First-principles data

With r2SCAN, we obtain for a (001)-oriented surface of CaCo2P2 (I4/mmm) a surface energy γ of 1.07 J/m². Calculations on GaHf4N2 (P6_3/mmc) with r2SCAN yield a ρ of 12.46 g/cm3, an energy above the convex hull of competing phases of 70 meV atom⁻¹, a cohesive energy E_c of 6.69 eV/atom and a Fermi-level density of states of 0.47 per eV per atom. With r2SCAN, we obtain for CdSSe4Zn4 (I-4) (temperature: 300) a lattice thermal conductivity along the c axis at room temperature (BTE, r2SCAN) of 7.37 W/(m K) and a r2SCAN gain in phonon thermal conductivity at room temperature with all elements monoisotopic of 2.1 %. With r2SCAN, we obtain for BaRhSn4 (Cmcm) a total magnetic moment per atom of 0.00 Bohr magnetons per atom. With HSE06, we obtain for delafossite CrCuO2 a cutoff MFP giving half of the total lattice thermal conductivity at room temperature by the BTE with the HSE06 hybrid functional of 220.7 nm and a four-phonon scattering rate normalized to the total rate for heat-carrying phonons at room temperature (BTE at the HSE06 level) of 12.0 %. With r2SCAN+rVV10, we obtain for CrO6Zn3 (P-1) a K_0 of 98 GPa. With HSE06, we obtain for Ge2NbNi2Sc (R3m) a calculated band gap of 0.83 eV. With a thermal average over PBEsol's bands (fitted to HSE06's), we obtain for CdS4Sc2 (Fd-3m) an n-type conductivity effective mass from HSE06 bands of 0.326 m₀. With r2SCAN, we obtain for IrO6Sr2Zn (I4/m) a highest magnetic moment on any atom of 1.14 μ_B, a saturation magnetic polarisation J_s of 0.00 T and a FM stabilisation energy against the most favourable competing order of -51 meV per magnetic atom. Calculations on AlCu8 (I4/mmm) with r2SCAN with the coupling to phonons yield a r2SCAN electronic specific heat coefficient γ, including any spin-orbit correction of 7.34 mJ/(mol K²). With r2SCAN, we obtain for monoclinic C5Nb6 a logarithmic average phonon frequency ω_log in r2SCAN of 33.4 meV, a clean-limit London penetration depth (r2SCAN) of 66 nm, a coherence length ξ of the defect-free superconductor calculated with the r2SCAN functional of 108 nm, a superconducting gap variation over the Fermi surface (r2SCAN) of 46 % and an electron–phonon coupling constant times mean square phonon energy in r2SCAN of 1128 meV². With r2SCAN, with independent particles, we obtain for Cu4LaPd8 (I4/mmm) a 365 nm k value of the film of 3.01 and an index of refraction of the film at 365 nm of 2.26. Calculations on B2Fe2O5 (P-1) with r2SCAN+U yield a K_0 of 130 GPa. Measurements on Ge2Ta (P6222) find a band gap of 0 eV (C40, a metal, no gap). Calculations on C40 Ge2Ta (compare: mixture) with RPBE yield an electronic band gap from the Hammer–Hansen–Nørskov (RPBE) functional of 0.00 eV. Calculations on Fe2Mn5 (C2/c) with r2SCAN yield a highest magnetic moment on any atom of 3.58 μ_B, a saturation magnetic polarisation J_s of 0.00 T and an abs((N_↑ − N_↓)/(N_↑ + N_↓)) at E_F of 0.00 %. With Boltzmann equation in the hybrid HSE06, we obtain for perovskite CrO3Sc (temperature: 300) an average fractional linewidth Γ/ω at room temperature from the HSE06 phonon BTE of 2.36 % and an off-diagonal fraction κ_OD/κ_L at room temperature from phonon Boltzmann transport at the HSE06 level of 12.07 %. When Pt3Sn (Pm-3m) is measured, the volume is 16.00 Å³/atom (diffraction). Calculations on L12 Pt3Sn with MS2 yield an atomic volume of 16.1 Å3/atom. Calculations on SrAl2As2O7 (R-3c) with r2SCAN yield a calculated minimum direct band gap of 4.87 eV. With Boltzmann equation in r2SCAN, with Si's mass set to 72.6, we obtain for Ag2O3Si (P2_12_12_1) (temperature: 300, mass of: Si, mass: 72.6) a relative coherence contribution to the lattice thermal conductivity at room temperature (BTE, r2SCAN, one element's mass changed) of 30.63 %, a four-phonon contribution to the total scattering rate of heat-carrying phonons at room temperature with one element's mass modified (BTE, r2SCAN) of 13.1 %, a Λ_50 at room temperature (phonon BTE, r2SCAN, mass of one element changed) of 7.9 nm, a BTE-calculated LTC along the a axis at room temperature using r2SCAN with one element assigned a different mass of 1.74 W/(m K), a b-direction κ_ph at room temperature from the Peierls–Boltzmann equation at the r²SCAN level, with one element assigned a different atomic mass of 1.12 W/(m K) and a phonon thermal conductivity in the c direction at room temperature from the BTE with r2SCAN force constants and one element assigned a different mass of 1.42 W/(m K). Calculations on In4Se3 (Pnnm) (temperature: 300, bands: hse06, carriers: holes, doping: 19) with strained cells' levels (r2SCAN, without spin-orbit coupling) yield a hole deformation potential of 2.6 eV. With r2SCAN, we obtain for BRu6Ta2 (Fm-3m) a G of 149 GPa and an E of 383 GPa. Calculations on Rh4Sn3As (R3) with r2SCAN yield an atomic volume of 16.9 Å3/atom. Calculations on SeSi (Cmc2_1) with r2SCANh yield a total magnetic moment per atom of 0.00 Bohr magnetons per atom. Calculations on BiCa6O8 (Fm-3m) with r2SCAN yield a total magnetic moment per atom of 0.00 Bohr magnetons per atom. Calculations on Ag2MgSSe3Si (Cm) with r2SCAN yield a largest eigenvalue of κ_lat (r2SCAN, phonon BTE, T = 300 K) of 0.87 W/(m K). Calculations on HgS4SnTl2 (I-42m) with HSE06 yield a N_v*K* (electrons, HSE06) of 1.1, an effective mass m* of electrons along the axis of smallest mass from the HSE06 hybrid functional of 0.35 m₀, a HSE06 electron effective mass along the heaviest direction of 0.71 m₀, a HSE06 minimum direct CB1–CB2 splitting near the CBM of 1.53 eV, an assured n-type complexity factor calculated with the HSE06 hybrid functional of 1.1 and an assured DOS mass m_d* for electrons from HSE06 of 0.55 m₀. In experiments on Al2Fe3Si3 (P-1), the band gap is 0.18 eV (polycrystal, Arrhenius plot of resistivity). With HSE06, we obtain for Al2Fe3Si3 (P-1) a calculated minimum direct band gap of 1.16 eV. Calculations on Al4Sb2SnTe (I-42m) with r2SCAN+rVV10 yield an enthalpy of formation of -0.19 eV/atom. With r2SCAN, we obtain for a (103)-oriented surface of Ga7PdPr2 (P-4m2) a surface energy γ of 0.93 J/m². With r2SCAN, we obtain for KSi (I41/acd) a ρ of 1.85 g/cm3, an energy above the convex hull of competing phases of 15 meV atom⁻¹ and a cohesive energy E_c of 2.89 eV/atom. With r2SCAN, we obtain for a (100)-oriented surface of Al3CuMn2 (Cmmm) an electron work function of 4.60 eV. Calculations on CuAs2O6 (C2/m) with r2SCAN yield a ρ of 5.75 g/cm3, an energy above the convex hull of competing phases of -11 meV atom⁻¹ and a cohesive energy E_c of 4.12 eV/atom.